Calculated properties

ZnBi2SnO6 (R3)
functional: PBEsol
calculated band gap: 3.02 eV

VMoSeTe3, freestanding sheet, under an in-plane biaxial strain of +2.4%
functional: PBE
remark: doubtful
work function: 5.11 eV

Zr3O (R-3c), +1% uniaxial strain along [0001]
functional: PBE
calculated band gap: 0.00 eV

GaTiO3 (R-3)
functional: PBE
remark: doubtful: it includes the strain energy of another functional's geometry
energy of formation: -2.26 eV/atom

ZrTiN2 (R-3m), biaxial ε_∥ = +1.6%, (0001) plane
functional: SCAN
calculated band gap: 0.00 eV

alpha-Hg
functional: optB88-vdW
remark: doubtful: it relaxed to a cell whose proportions differ from the given one's by over 8%
elastic constant C11: 64.30 GPa
elastic constant C12: 57.58 GPa
elastic constant C13: 19.07 GPa
elastic constant C33: 38.81 GPa
elastic constant C44: -13.41 GPa
experiment: C11 36 GPa (trigonal, single crystal, solid mercury), C12 28.9 GPa (rhombohedral, single crystal, 83 K), C13 30.3 GPa (trigonal, single crystal, solid mercury), C33 50.51 GPa (trigonal, single crystal, solid mercury), C44 12.9 GPa (rhombohedral, single crystal, 83 K, adiabatic)

MnNiP (P-62m), -0.8% biaxial strain in the (0001) plane
functional: PBE+rVV10L
density of states within about 0.2 eV of the Fermi level: 0.601 states/eV per atom
spin polarisation near the Fermi level: -54.44 %
largest spin moment on one atom: 2.398 μB

MgZnO2 (R3m), +2.4% equibiaxial strain in (0001), other strain components zero
functional: PBEsol
remark: without LO-TO splitting
top optical phonon: 581 cm-1

BiSbSe2Te, freestanding sheet, under an in-plane biaxial strain of -1%
functional: PBE0@PBE
calculated band gap: 1.97 eV

BiSc2AlO6 (R3)
functional: PET-OMat-S (machine-learned potential)
elastic constant C44: 66.55 GPa
Poisson's ratio (Hill average): 0.318
longitudinal speed of sound in a polycrystal: 6.564 km/s
transverse speed of sound in a polycrystal: 3.390 km/s
elastic Debye temperature: 490.6 K

rock-salt HfC (Fm-3m)
functional: PBE
density: 12.51 g/cm³
mean distance to the nearest neighbour: 2.329 Å
lattice constant a: 4.659 Å
mean distance from the Hf site to its 6 nearest neighbours: 2.329 Å
experiment: density 12.67 g/cm³ (fcc), a = 4.64 Å (powder, X-ray diffraction)

BaAlSi (P-6m2), -1.5% equibiaxial strain in (0001), other strain components zero
functional: r2SCAN
density of states within about 0.2 eV of the Fermi level: 0.465 states/eV per atom
mean Fermi velocity: 4.871 10⁵ m/s
energy relative to the unstrained cell: 6.515 meV/atom
mean in-plane stress, positive in tension: -2.505 GPa